Simulation summary

formula	space group	case	lab value	functional	remark	result
B1 CaPo	-	-	-	r2SCAN+rVV10	-	calculated electronic band gap 1.72 eV
Cs2PbO2	P21/c	-	-	HSE06	-	calculated smallest direct gap 3.18 eV
Ir2AlSi3	Pn-3m	-	-	r2SCAN	-	volume per atom 15.5 Å³/atom
LiCaN	Pnma	element: Li, temperature: 600, vacancies: 2	-	PET-MAD, by classical dynamics	-	log₁₀ Li-ion conductivity (or upper bound) at 600 K with 2% Li vacancies from MD with a universal interatomic potential 0.10 S/cm; Li diffusion activation energy Ea (2% of Li sites vacant, MD with a universal MLIP) -0.12 eV
Ag2ZnSnS4	I-4	-	-	r2SCAN	-	calculated smallest direct gap 0.96 eV
HfBrCl	P-3m1	-	-	HSE06+D3	-	volume per atom 21.4 Å³/atom
CoIrCl6	C2/c	(13-1) slab, nonmagnetic calculation	-	r2SCAN+rVV10	may be polar	surface energy σ 0.73 J m⁻²
InAs with 47% GaAs, doped with 10^18.7 cm⁻³ Zn, grown at 900 °C with anion share 0.6 and 10^−1 bar of hydrogen, annealed at 400 °C	-	-	-	r2SCAN	-	log10 of the hole concentration in cm⁻³ 18.70; acceptor ionization energy 0.0188 eV; log10 of the solid solubility limit in atoms/cm³ 20.63; dopant supersaturation -0.867 eV
BaSrO2	P4/nmm	-	-	r2SCAN	-	mean surface energy of the equilibrium morphology 0.37 J m⁻²; fractional area of the dominant set of symmetry-equivalent faces on the Wulff polyhedron 55 %; Wulff shape flatness 1.52; crystal elongation from the Wulff construction 1; equilibrium crystal shape (ECS) sphericity Ψ 0.79; 5 nm particle formation energy -2.772 eV per atom
tetragonal scheelite BiVO4	I41/a	-	-	r2SCAN+rVV10	-	net magnetization 0.00 μB/atom
PaSb	Fm-3m	(100) slab	-	r2SCAN	-	surface energy σ 0.83 J m⁻²
YbPt2Si2	I4/mmm	(101) slab	-	r2SCAN	-	electron work function 3.37 eV
CuZn4	P-3m1	-	-	r2SCAN	-	E_form -0.02 eV per atom
PaHfTc2	Fm-3m	-	-	r2SCAN+rVV10	-	net magnetization 0.00 μB/atom
TiTaS4	C2/m	-	-	r2SCAN+rVV10	-	net magnetization 0.00 μB/atom
AuThTe	P4/nmm	-	-	r2SCAN+rVV10	-	E_form -1.05 eV per atom
SnGeS3	P21/c	-	band gap = 2.23 eV	HSE06	-	calculated smallest direct gap 2.34 eV
K3FeO4	Fmm2	-	-	r2SCAN+U	-	maximum local magnetic moment 2.33 Bohr magnetons; volume magnetization μ0M 0.00 T; energy of the lowest non-ferromagnetic order relative to the ferromagnetic state -6 meV per magnetic atom
sodium-doped MgTe with a dopant concentration of 10^16.5 cm⁻³, grown at 325 °C and anion share 1	-	-	-	r2SCAN	in holes, at the solubility limit	log10 of the doping limit in cm⁻³ 15.65
SrCaO2	R-3m	-	-	r2SCAN+rVV10	-	E_form -3.13 eV per atom
SrP2N4	P21	-	-	r2SCAN	-	volumetric mass density 3.98 g cm⁻³; E_hull (compound itself excluded from the hull) 34 meV atom⁻¹; cohesive energy per atom 4.98 eV per atom
TlInO2Br2	P2/c	-	-	r2SCAN+rVV10	-	net magnetization 0.00 μB/atom
AcPt2Pb2	P21/m	-	-	r2SCAN	-	volume per atom 25.4 Å³/atom
KY2MnO5	Immm	-	-	r2SCAN+U	-	net magnetization 0.00 μB/atom
Li2Ca3S4	P63mc	-	-	r2SCAN	-	E_form -2.12 eV per atom
IrPtSnP	I4mm	-	-	r2SCAN	-	volumetric mass density 10.63 g cm⁻³; E_hull (compound itself excluded from the hull) 361 meV atom⁻¹; cohesive energy per atom 5.13 eV per atom; N(EF) 0.55 per eV per atom
BaNH	I4mm	(110) slab	-	r2SCAN+rVV10	-	surface energy σ 0.36 J m⁻²
HgZn3S4	I-42m	-	-	r2SCAN+rVV10	-	E_form -0.77 eV per atom
BaCu2AsF	R-3m	-	-	a learned potential, on slabs that it relaxed and DFT didn't	-	weighted surface energy ⟨γ⟩ from the Wulff construction (slabs optimised with an ML potential, not with DFT) 0.54 J m⁻²; area fraction of the dominant facet family in the Wulff shape (MLIP-relaxed slabs, no DFT relaxation) 45 %; equilibrium morphology flatness from MLFF-optimised slabs without DFT re-optimisation 1.72; elongation of the equilibrium crystal shape from slabs relaxed with a machine-learned potential rather than DFT 1; ECS sphericity from MLFF-relaxed slabs without DFT relaxation 0.83
Hg4SiSe6	Cc	-	-	r2SCAN+rVV10	-	volumetric mass density 7.49 g cm⁻³; E_hull (compound itself excluded from the hull) 6 meV atom⁻¹; cohesive energy per atom 2.50 eV per atom
TlLaTeSe	P3m1	-	-	HSE06	-	calculated electronic band gap 1.20 eV
BaSbO3	Fm-3m	-	-	r2SCAN	-	volume per atom 15.3 Å³/atom